Computed values

HfZrTiSiO8 (P2) (+2% biaxial strain in the (100) plane) was studied in PBE (remark: doubtful), where its mh* (harmonic average over directions) equals 3.290 m0. corundum-type Ga2O3 ((0001) biaxial strain, ε∥ = +3%, ε⊥ = 0) was studied in LDA, where its electron effective mass m* equals 0.19 m0. Experiment gives Ga2O3 (alpha (corundum, rhombohedral), R-3c) an electron mass of 0.316 m_e (film, along c, infrared ellipsometry).